HSE06 hybrid DFT predicts that a substitutional Lu impurity at the Pb site ($\mathrm{Lu_{Pb}}$) in PbSe$_2$ (space group I4/mcm, No. 140) (1/8 substitution) has a theoretical maximum gap around the Fermi energy of 0.529 eV and a theoretical electronic gap between occupied and empty levels of 0.000 eV.

GGA-PBEsol predicts that a neutral vacant Bi site ($\mathrm{Va_{Bi}}$) in Mg$_2$GaBiO$_6$ (space group R3, No. 146) (40-atom supercell) (remark: doubtful) has a theoretical maximum gap around the Fermi energy of 0.713 eV.

GGA-PBEsol predicts that CrSbSe$_3$ (space group Pnma, No. 62) has a theoretical maximum gap around the Fermi energy of 0.376 eV and a theoretical electronic gap between occupied and empty levels of 0.376 eV. Experiment gives it a band gap of 0.7 eV (polycrystal, resistivity against temperature).

HSE06 hybrid DFT predicts that boron at the zinc position in hexagonal Sr₂Zn₂Sb₂O (space group P6₃/mmc) (on 1 of 12 sublattice sites) (remark: doubtful) has a theoretical maximum gap around the Fermi energy of 0.664 eV.

r2SCAN meta-GGA predicts that Ga$_3$Al$_4$N$_7$ (space group R3m, No. 160) has a theoretical maximum gap around the Fermi energy of 3.334 eV and a theoretical electronic gap between occupied and empty levels of 3.334 eV.

DSH predicts that a substitutional P impurity at the N site ($\mathrm{P_{N}}$) (next to 1 Ga, 2 Ge and 1 Zn) in Zn$_3$Ga$_2$Ge$_3$N$_8$ (space group P-4, No. 81) (1/16 substitution) has a theoretical maximum gap around the Fermi energy of 2.471 eV and a theoretical electronic gap between occupied and empty levels of 2.471 eV.

CAM-B3LYP predicts that a substitutional Y impurity at the Hf site ($\mathrm{Y_{Hf}}$) in tetragonal SrHfO$_3$ (1/6 substitution) (remark: doubtful: the cell's symmetry or starting geometry may have kept it from a lower structure) has a theoretical maximum gap around the Fermi energy of 4.909 eV, a theoretical electronic gap between occupied and empty levels of 0.000 eV and a maximum site-projected spin moment of 0.241 Bohr magnetons. In experiments on undoped SrHfO3 (cubic perovskite, Pm-3m), the band gap is 6.1 eV.

HSE06 hybrid DFT gives a substitutional Ru impurity at the Ta site ($\mathrm{Ru_{Ta}}$) in Na$_3$TaS$_4$ (space group I-42m, No. 121) (1/5 substitution) a theoretical maximum gap around the Fermi energy of 1.207 eV, a theoretical electronic gap between occupied and empty levels of 1.207 eV, a cell spin magnetic moment of 1 Bohr magnetons and a maximum site-projected spin moment of 0.542 Bohr magnetons.

HISS predicts that Mg$_5$CuO$_6$ (space group C2/m, No. 12) (remark: doubtful) has a theoretical maximum gap around the Fermi energy of 4.529 eV.

HSE06 hybrid DFT gives SnGeO4 (space group Pmmm) a theoretical maximum gap around the Fermi energy of 2.716 eV and a theoretical electronic gap between occupied and empty levels of 2.716 eV.

HSE06 hybrid DFT predicts that a substitutional Sn impurity at the Sb site ($\mathrm{Sn_{Sb}}$) in In$_4$GaP$_3$Sb$_2$ (space group F222, No. 22) (1/6 substitution) has a theoretical maximum gap around the Fermi energy of 0.212 eV and a theoretical electronic gap between occupied and empty levels of 0.000 eV.

DFT-LDA gives a substitutional Rh impurity at the Be site ($\mathrm{Rh_{Be}}$) in zinc-blende BeS (1/27 substitution) a theoretical maximum gap around the Fermi energy of 1.482 eV and a theoretical electronic gap between occupied and empty levels of 0.000 eV. Experiment gives undoped BeS (F-43m) a band gap of 5.5 eV.